| formula | space group | case | theory | remark | result | expt. |
|---|---|---|---|---|---|---|
| monoclinic Ta₂ThO₇ | C2/m | - | Meep, on r2SCAN with the gap of HSE06 | - | zone efficiency of a planar lens at 532 nm 37.9 % | - |
| hexagonal CrBa₃S₅ | P6₃/mcm | - | r²SCAN | - | transparency bandwidth above the lowest plasmon energy 0.07 eV; width of the energy window where the principal components of Re ε differ in sign 1.26 eV; C* (CIE L*C*h) 4; L* 52; CIELAB a* -4; b* color value (+ yellow, − blue) -2 | - |
| tetragonal Al₄Sr₁₁BaO₁₆F₄ | P422 | - | r2SCAN+rVV10 | - | heat of formation -3.42 eV/atom | - |
| cubic V₄MgS₈ | F4̄3m | - | r²SCAN | - | TD-DFT optical penetration depth δp at λ = 30.4 nm 93.8 nm; TD-DFT optical penetration depth δp at λ = 58.4 nm 11.7 nm; TD-DFT reflectivity R at λ = 30.4 nm 0.11 %; TD-DFT reflectivity R at λ = 58.4 nm 19.5 % | - |
| hexagonal MnPtGa | P63/mmc | - | r²SCAN | - | TD-DFT optical penetration depth δp at λ = 30.4 nm 15.4 nm; TD-DFT optical penetration depth δp at λ = 58.4 nm 9.2 nm; TD-DFT reflectivity R at λ = 30.4 nm 0.81 %; TD-DFT reflectivity R at λ = 58.4 nm 11.6 % | - |
| hexagonal SnHfSc(213̄0) surface | P6₃/mmc | - | r²SCAN | - | electron work function 3.68 eV | - |
| orthorhombic Pd₂NiTe₂ | Ibam | - | GGA-PBEsol | - | shear modulus 32 GPa; modulus of elasticity in tension 88 GPa | - |
| orthorhombic Zn₂Ni₄Y₃ | Amm2 | compare: mixture | RPBE | - | volume V from the Hammer–Hansen–Nørskov functional (RPBE) 18.08 A^3/atom; energy of formation E_f at the RPBE level -0.411 eV/atom | - |
| cubic ZnMg₃Te₄ | P4̄3m | - | AMSET without the carriers' screening of phonons (r2SCAN's bands fitted to HSE06's, with spin-orbit coupling) | - | μp at 900 K from AMSET 6 cm2/V·s; (S²σ)_max for hole doping (AMSET, T = 900 K) 11.7 μW/(cm K²); p-type Seebeck coefficient S (10¹⁹ cm⁻³, 900 K, AMSET) 489 μV/K; peak p-type ZT at 900 K with an assumed lattice thermal conductivity 0.68; AMSET hole mobility along the second-best axis at 900 K 6 cm2/V·s; hole POP scattering rate at 900 K (undoped crystal) 273.4 per ps | - |
| orthorhombic yttrium indium oxide | I2₁2₁2₁ | wavelength: 213, thickness: 1000, diameter: 30, bias: 2, gap: HSE06, bands: semilocal | HSE06, with r2SCAN's spin-orbit correction | - | calculated bandgap of the photodiode absorber 3.65 eV | - |
| monoclinic MgBa₂O₃ | C2/c | - | a photodiode's simulation (drift-diffusion, with HSE06's gap and AMSET on r2SCAN's bands) | for evenly absorbed light, since the calculation absorbs none | photodiode 3 dB bandwidth 0.26 GHz; J_sat 141.1 A/cm² | - |
| monoclinic Ga₃InO₆(010) surface | Cm | - | r²SCAN | - | surface energy γ 1.35 J/m2 | - |
| Bi2Ge2S5 | P-3m1 | - | HSE06, on the structure from r2SCAN+rVV10, of the electrons alone, at long wavelengths | - | HSE06-calculated refractive-index anisotropy Δn 0.924; HSE06 refractive index 3.890 | - |
| Nb4CoP | P4/mcc | - | r2SCAN with the coupling to phonons | - | r2SCAN electronic specific heat coefficient γ, including any spin-orbit correction 16.21 mJ/(mol K²) | - |
| tetragonal BeSiSb₂ | I4̄2d | - | r²SCAN | - | r2SCAN-BTE phonon thermal conductivity at 300 K, maximised over all directions 82.36 W/(m·K) | - |
| monoclinic K₄Ti₂(O₂)₂F₈·H₂O | C2/c | - | r2SCAN+rVV10 | - | heat of formation -2.69 eV/atom | - |
| trigonal V₅Ba₅O₁₄ | P3̄m1 | - | r²SCAN | - | heat of formation -2.99 eV/atom | - |
| orthorhombic tin monosulfide | Pnma | - | strained cells' levels (r2SCAN, without spin-orbit coupling) | - | electron DP constant 6.2 eV | - |
| CuAlBr4 | P-42c | - | r²SCAN | - | mean atomic volume 29.3 A^3/atom | volume = 29.04 Å³/atom (293 K, diffraction) |
| hexagonal Al₃Pd₂La | P6/mmm | - | r²SCAN | - | ρ_calc 6.44 g cm⁻³; energy relative to competing phases -41 meV per atom; cohesive energy 4.70 eV/atom; density of states at the Fermi energy 0.42 per eV per atom | - |
| hexagonal Ni₃Ta₂Si | P6₃/mmc | - | GGA-PBEsol | - | mean atomic volume 12.6 A^3/atom | - |
| monoclinic SnZrO₄ | P2/c | - | HSE | - | calculated minimum direct band gap 5.47 eV; ρ_calc 6.25 g cm⁻³; energy relative to competing phases 37 meV per atom | - |
| tetragonal NiScBC | P4/nmm | - | r2SCAN, quasi-harmonic to first order | - | average linear CTE at 300 K (r2SCAN) 7.4 ppm/K; mean linear CTE (300–1000 K, r2SCAN) 8.9 ppm/K; thermodynamic Gruneisen parameter γth at T = 300 K from the r2SCAN meta-GGA 1.40; r2SCAN thermal pressure coefficient at 300 K 4.03 MPa/K | - |
| rhombohedral SnPb₄TeS₄ | R3m | - | phonons at Γ and the response to a field (r2SCAN+rVV10) | - | static dielectric constant used in AMSET 452.7; effective polar-optical-phonon (POP) energy 24 meV | - |
| orthorhombic Ga₂GeO₅ | Pnnm | - | Boltzmann equation in r2SCAN | - | proportion of κL due to wave-like phonon tunnelling at 300 K (Boltzmann equation, r2SCAN) 18.95 %; κL anisotropy (max/min) at 300 K from the r²SCAN phonon BTE 1.38; minimum principal component of κph(300 K) from the BTE at the r²SCAN level 2.52 W/(m·K); mean relative phonon linewidth at 300 K (r2SCAN) 3.3 %; average lattice thermal conductivity at 300 K (r2SCAN) 3.11 W/(m·K) | - |
| orthorhombic Zn₃Co₂Tb₃ | Cmcm | double counting: fixed, bands: r2scan, kelvin: 600, wavelength: 5000 | r2SCAN+DMFT at 600 K with a fixed double counting, paramagnetic, from the conductivity under 0.5 eV | - | ħω_p (DMFT, σ(ω) integrated from 0 to 0.5 eV) 4.20 eV | - |
| δ′-niobium nitride | - | - | r²SCAN | - | electrical resistivity due to phonon scattering at 300 K in the direction of highest conductivity (r²SCAN plus any spin-orbit coupling correction) 15.35 μΩ cm | - |
| Cu2ZnSnTe3Se | Cm | - | mBJ | - | calculated Eg (mBJ) 0.05 eV | - |
| orthorhombic AlTa₃C(131) surface | Cmcm | - | r²SCAN | - | surface energy γ 2.75 J/m2 | - |
| trigonal SnGd₂I₂ | P3̄m1 | temperature: 300 | Boltzmann equation in the hybrid HSE06+D3 | without scattering by electrons or spins, k-mesh untested | direction-averaged lattice thermal conductivity κ_lat at 300 K from the HSE06 phonon BTE 3.66 W/(m·K); phonon thermal conductivity κph in the direction where it is lowest, from the Boltzmann equation with HSE06 at 300 K 1.21 W/(m·K); anisotropy factor κ_lat(max)/κ_lat(min) at T = 300 K from the BTE with the HSE06 hybrid functional 4.04 | - |
| monoclinic lanthanum(III) tungstate | C2/c | - | r²SCAN | - | mean atomic volume 15.2 A^3/atom | - |
| rhombohedral Ga₂Sc₂S | R3̄m | - | r2SCAN, for the best-conducting or the mean polarisation | above a zero of ε1 at 6.41 eV that is too damped to count | lowest plasmon energy (best-conducting or mean polarization) 12.71 eV | - |